First-principles data

Task: estimate the a Pourbaix diagram (r2SCAN+rVV10, with tabulated energies of ions and oxides) result for BiInSe3 (Cmc21).
Answer: maximum fraction of atoms other than O and H dissolved or released as gas at pH 7 between −0.7 and 0.7 V 60 %, volume of oxygen-bearing solid products relative to the original volume at the maximum Pourbaix decomposition energy (pH 7, −0.7 to 0.7 V) 0.8 and max. ΔG_pbx (pH 7, −0.7 to 0.7 V) 0.67 eV per atom

Task: estimate the a Pourbaix diagram (r2SCAN, with tabulated energies of ions and oxides) result for ullmannite-type BiIrSe.
Answer: maximum fraction of atoms other than O and H dissolved or released as gas at pH 7 between −0.7 and 0.7 V 33 %, volume of oxygen-bearing solid products relative to the original volume at the maximum Pourbaix decomposition energy (pH 7, −0.7 to 0.7 V) 0.0 and max. ΔG_pbx (pH 7, −0.7 to 0.7 V) 0.39 eV per atom

Q: What does a Pourbaix diagram (r2SCAN+rVV10, with tabulated energies of ions and oxides) give for LaBiOSe2 (R-3m)?
A: The maximum fraction of atoms other than O and H dissolved or released as gas at pH 7 between −0.7 and 0.7 V is 75 %, the volume of oxygen-bearing solid products relative to the original volume at the maximum Pourbaix decomposition energy (pH 7, −0.7 to 0.7 V) is 0.0 and the max. ΔG_pbx (pH 7, −0.7 to 0.7 V) is 0.55 eV per atom.

Q: What does a Pourbaix diagram (r2SCAN+rVV10, with tabulated energies of ions and oxides) give for monoclinic La4O5Se2 (C2/m)?
A: The maximum fraction of atoms other than O and H dissolved or released as gas at pH 7 between −0.7 and 0.7 V is 100 %, the volume of oxygen-bearing solid products relative to the original volume at the maximum Pourbaix decomposition energy (pH 7, −0.7 to 0.7 V) is 0.0 and the max. ΔG_pbx (pH 7, −0.7 to 0.7 V) is 0.63 eV per atom.